DFT results

Task: estimate the r2SCAN+D3(BJ)-ATM result for NbAlCa<sub>2</sub>O<sub>6</sub> [Fm-3m].
Answer: m<sub>e</sub>* 0.86 m_e

Q: What does r2SCAN give for PdPt<sub>2</sub>Ge [Fmmm] (remark: doubtful: the average over energy may be far from the value at the Fermi level itself, and can even change the other way)?
A: The electronic DOS in a window of about ±0.2 eV centered on the Fermi energy is 0.202 states/eV per atom.

Q: What does PBEsol give for AlLuMgO<sub>4</sub> [Imma] (uniaxial [010] strain of +2%)?
A: The volume is 11.6 A^3/atom.

Task: estimate the r2SCAN+rVV10 result for Ti2NiSi2 [P4/mbm].
Answer: volume 13.7 A^3/atom

Q: What does r2SCAN give for ilmenite-type LiTaO3 [R-3]?
A: The computed minimum vertical band gap is 5.030 eV.
When LiTaO3 (R3c) is measured, the smallest direct gap is 4.9 eV (298 K).

Task: estimate the SevenNet-l3i5+D3(BJ) (machine-learned potential) result for Te<sub>4</sub>Sb<sub>3</sub>AsI<sub>4</sub> [Cm].
Answer: Hill shear modulus 8.38 GPa, Hill-averaged Young's modulus 22.07 GPa, ω<sub>max</sub>(Γ) of the simulation cell 178.1 cm⁻¹, mixing energy relative to TeAsI and TeSbI in the P21/m structure 4.610 meV atom⁻¹ and Hill-averaged Poisson ratio 0.317

Task: estimate the GW (G₀W₀@r2SCAN) result for Ga2S3 [Cm].
Answer: computed electronic band gap 3.09 eV
When Ga2S3 (monoclinic, Cc) is measured, the band gap is 3.05 eV (single crystal, 300 K, thermoreflectance).

Task: estimate the HSE06 result for RuLa<sub>2</sub>Ca [P4/mmm] (remark: without LO-TO splitting).
Answer: highest-frequency Γ mode without LO–TO splitting 144 cm⁻¹